[r2SCAN+rVV10] CaAl2O4 (P21): volume per atom = 13 Å³ per atom; vs measured: CaAl2O4 (P21/c): volume 12.73 Å³/atom (diffraction)
[HSE06 with spin-orbit coupling] SiTeS (I2_12_12_1): theoretical energy band gap = 1.8 eV
[DFT-r2SCAN] YCuGe (P6_3/mmc), (10-12)-oriented surface: work function φ = 3.4 eV
[RPBE] Y2ThIr (Pnma), (010)-oriented surface: E_ads(O) from RPBE = -3.312 eV
[the study of a defect (r2SCAN, along one configuration coordinate)] Bi2(SeO3)2(SeO4) (C2/c), N_O: HR factor of the defect = 15.2, room-temperature linewidth of the acceptor emission band = 0.693 eV
[G0W0@r2SCAN] VAsO4 (Pbcn): theoretical QP gap at the G0W0 level = 4.45 eV
[r2SCAN+rVV10] In2AsP (P-4m2), H_i (remark: may include the filling of a band): H binding energy (one added atom) = -1.53 eV
[DFT-r2SCAN] Zr3SnO8 (P2), neutral Zr vacancy, Zr-rich: defect formation enthalpy ΔH_f = 16.3 eV